DFT results

crystal & space group & system & theory & remark & calculated smallest direct gap [eV] & lab value \\
\hline
La$_{2}$RuTiO$_{6}$ & Fm-3m, cubic & at 5 GPa & PBEsol & - & 1.020 & - \\
ordered In$_{0.25}$Ga$_{0.25}$Al$_{0.5}$N & Cm, No. 8 & biaxial ε$_{∥}$ = -1%, (001) plane & HSE06@PBE & - & 2.944 & - \\
ZnInAlO$_{4}$ & Imma, orthorhombic & -1.5% uniaxial strain along [010] & PBEsol+D3(BJ) & - & 2.261 & - \\
HfS$_{2}$ & P-3m1, trigonal & on the lattice of HfSe2 & WC & - & 1.849 & - \\
Li4ClI3 & Cm & at 0.5 GPa & HSE06+D3(BJ) & - & 5.287 & - \\
α-rhombohedral B & - & +3.6% shear strain between [1-100] and [0001] & PBE0@PBE & - & 2.934 & B (amorphous): smallest direct gap 1.38 eV (film, from spectral dependence of imaginary permittivity, optical constants) \\
zinc blende ZnS & - & - & GW (G₀W₀@PBE) & - & 3.343 & band gap 3.6 eV (sphalerite) \\
zinc blende AlP & - & -0.75% uniaxial strain along [001] & r2SCAN & - & 3.912 & unstrained AlP (F-43m): smallest direct gap 3.62 eV \\
PbSiC$_{2}$ & R3m, rhombohedral & - & PBE0@PBE & - & 2.246 & - \\
B6P & R-3m & -0.5% uniaxial strain along [0001] & HSE06 & - & 3.470 & - \\
LiLu$_{4}$InS$_{8}$ & F-43m, cubic & - & HSE06 & - & 1.802 & - \\
ScInGa2O6 & R3 & - & PBE & - & 2.985 & - \\
Si$_{2}$GeO$_{6}$ & C2, monoclinic & - & PBE+U & - & 4.413 & - \\
LuInGa2O6 & P-3m1 & - & HSEsol & - & 3.783 & - \\
SbOBr & - & isolated sheet, on the lattice of VOBr & PBE & - & 1.551 & - \\
HfZr$_{3}$S$_{2}$Se$_{6}$ & Pm, monoclinic & - & LDA & - & 0.219 & - \\
HgZnSnS4 & I-4 & - & HSE06@PBE & - & 2.248 & - \\
BN & P-6m2, hexagonal & -1.6% biaxial strain in the (0001) plane & HSE06@PBE & - & 5.970 & BN (hexagonal (h-BN), P63/mmc): smallest direct gap 6.4 eV (film, 300 K, photocurrent spectroscopy) \\
ordered Mg$_{0.5}$Hg$_{0.5}$Se & R3m, rhombohedral & on the lattice of MgHgS2 & LDA & - & 0.487 & - \\
K$_{4}$ZnP$_{2}$ & R-3m, rhombohedral & - & PBE & - & 1.036 & - \\
Ga$_{2}$Al$_{2}$SbAs$_{3}$ & Fmm2, orthorhombic & - & GW (G₀W₀@PBEsol) & - & 1.316 & - \\
KAlTi2O6 & P4/mmm & - & HSE06 & - & 2.677 & - \\
PbPtSe$_{4}$ & - & isolated sheet & PBE & doubtful: the gap is so narrow that the bands may be crossed or inverted & 0.449 & - \\
Sr$_{3}$HfTi$_{2}$O$_{9}$ & P-3m1, trigonal & - & HSE06 & - & 3.959 & - \\